{"compound": "monoclinic Fe2Ni5", "space_group": "C2/m, monoclinic", "method": "SevenNet-l3i5 (machine-learned potential)", "average volume per atom [Å3/atom]": 11.0}
{"compound": "monoclinic Sn5Ge3O8", "space_group": "Cm, monoclinic", "method": "rVV10", "average volume per atom [Å3/atom]": 17.4}
{"compound": "tetragonal Bi2O2Te", "space_group": "I4/mmm, tetragonal", "method": "MACE-MPA-0 (machine-learned potential)", "average volume per atom [Å3/atom]": 20.6}
{"compound": "orthorhombic YScIn2N4", "space_group": "Pmm2, orthorhombic", "system": "+0.8% uniaxial strain along [100]", "method": "optB88-vdW", "average volume per atom [Å3/atom]": 13.3}
{"compound": "trigonal HfVRuN3", "space_group": "P3m1, trigonal", "system": "at 4.5 GPa", "method": "DFT-PBE", "remark": "doubtful: the cell's symmetry or starting geometry may have kept it from a lower structure", "average volume per atom [Å3/atom]": 10.0}
{"compound": "tetragonal LiMg", "space_group": "P4/mmm, tetragonal", "method": "DFT (LDA)", "average volume per atom [Å3/atom]": 19.0}
{"compound": "trigonal MoReS2Se2", "space_group": "P3m1, trigonal", "system": "at 1.5 GPa", "method": "optB88-vdW", "average volume per atom [Å3/atom]": 18.8}
{"compound": "zircon-type ThGeO4", "system": "-3% uniaxial strain along [100]", "method": "r2SCAN+rVV10", "average volume per atom [Å3/atom]": 14.0, "experiment": "unstrained ThGeO4 (I41/amd): volume 14.24 Å³/atom (diffraction)"}
{"compound": "monoclinic Li2TaNbO6", "space_group": "C2, monoclinic", "system": "-0.5% biaxial strain in the (100) plane", "method": "DFT-PBEsol", "average volume per atom [Å3/atom]": 11.8}
{"compound": "tetragonal CoNi3Al4", "space_group": "P4/mmm, tetragonal", "system": "at 6 GPa", "method": "MEAM (force field)", "average volume per atom [Å3/atom]": 11.5}
{"compound": "C16 Zr2Ni", "space_group": "I4/mcm, tetragonal", "system": "-1.5% biaxial strain in the (100) plane", "method": "EAM (force field)", "average volume per atom [Å3/atom]": 17.7, "experiment": "unstrained Zr2Ni (I4/mcm): volume 18.32 Å³/atom (diffraction)"}
{"compound": "trigonal Zn3SSeTe", "space_group": "P3m1, trigonal", "method": "Stillinger-Weber (force field)", "average volume per atom [Å3/atom]": 23.9}